DFT results

formula & symmetry & case & experiment & theory & average volume per atom [A^3/atom] \\
\hline
cubic AcRuH3 & Pm-3m & - & - & r2SCAN & 11.7 \\
cubic ScMoTc2 & Fm-3m & - & - & r2SCAN & 15.6 \\
tetragonal MgZnO2 & I4_1/amd & - & - & PBE & 9.9 \\
orthorhombic LiBiO2 & Ibam & - & volume = 14.51 Å³/atom (diffraction) & r2SCAN & 14.7 \\
RbOs2P2 & I4/mmm & - & - & r2SCAN & 21.4 \\
orthorhombic TiNb3 & Cmcm & - & - & r2SCAN & 17.8 \\
Ce2GeO2 & I4/mmm & - & - & r2SCAN & 19.5 \\
K2PdH5 & I4/mmm & - & - & r2SCAN+rVV10 & 15.7 \\
Li7Ba2Au & R-3m & - & - & r2SCAN+rVV10 & 28.1 \\
hexagonal Zr5RuSb3 & P-62m & no spin & - & r2SCAN & 21.3 \\
rhombohedral Zr2ZnAl3 & R-3m & - & - & r2SCAN & 17.3 \\
hexagonal MnPtGe & P-62m & - & - & r2SCAN & 15.6 \\